First-principles data

At the MS2 level, Cl2NbSb2Sc (P-6m2, hexagonal) (on the lattice of ScNbAs2Cl2) shows a density of states within about 0.2 eV of the Fermi level of 0.623 states/eV per atom.

According to PET-OMAD-S (machine-learned potential), Ag3Cu3Sn2 (Pm) (+1.5% uniaxial strain along [010]) has a volume of 16.0 Å³ per atom.

According to AM05, K2CuFeH6 (P4/mmm) has a density of states within about 0.2 eV of the Fermi level of 0.437 states/eV per atom, a spin polarisation near the Fermi level of -78.89 % and a largest spin moment on one atom of 1.786 μB.

According to TPSS, ordered Hf0.5Zr0.5VS4 (P2/m, monoclinic) has a calculated band gap of 0.00 eV.

At the MS2 level, rock-salt tin telluride (Fm-3m, cubic) shows a volume of 30.8 Å³ per atom. Measurements on it find a volume of 31.45 Å³/atom (diffraction).

At the rVV10 level, AlB3N4 (C2/m, monoclinic) (+1% biaxial strain in the (001) plane, other dimensions held) shows a calculated band gap of 2.79 eV.

At the PBEsol level, L12 PtNi3 (Pm-3m) (at 6 GPa) shows a net magnetic moment of 0.61 μB per atom. When PtNi3 (Cu3Au type (L1_2), ordered, Pm-3m) at ambient pressure is measured, the saturation moment per atom is 0.38 μB (annealed, ordered; extrapolated to 0 K).

At the r²SCAN level, GaIn5N6 (P3m1, trigonal) (-2% uniaxial strain along [11-20]) shows a lattice constant a of 3.493 Å, a lattice constant c of 17.07 Å, a density of 6.797 g/cm³, a mean distance to the nearest neighbour of 2.098 Å, a shortest distance from In to its first shell of neighbours of 2.134 Å and a longest distance from In to its first shell of neighbours of 2.184 Å.

According to r2SCAN+D3(BJ), Au3Cu3Sn2 (Amm2, orthorhombic) has a volume of 16.7 Å³ per atom.

At the PBEsol level, CHfNTi (P4/mmm, tetragonal) (+2% biaxial strain in the (001) plane) shows a density of states within about 0.2 eV of the Fermi level of 0.290 states/eV per atom, a mean Fermi velocity of 6.737 10⁵ m/s, an energy relative to the unstrained cell of 17.34 meV/atom and a mean in-plane stress, positive in tension of 12.36 GPa.

According to PET-MAD-S 1.6 (machine-learned potential), HfMo5N6 (P-6m2, hexagonal) has an elastic constant C44 of 136.5 GPa.

According to PBEsol, AsNbO4 (Pna21, orthorhombic) has a volume of 13.1 Å³ per atom.

At the PBE level, AgCrS2 (R3m) (+2% uniaxial strain along [0001], other dimensions held) shows a net magnetic moment of 0.75 μB per atom.

At the r²SCAN level, ordered Ge0.5Si0.5O2 (I-4, tetragonal) shows a calculated smallest direct gap of 5.339 eV.

According to PET-OMat-S+D3(BJ) (machine-learned potential), B5InN3P3 (Amm2, orthorhombic) (remark: without LO-TO splitting) has a highest zone-center phonon frequency of 1617 cm⁻¹.

At the LDA level, BaO3Ta (Pm-3m, cubic) shows a bulk modulus of 213 GPa.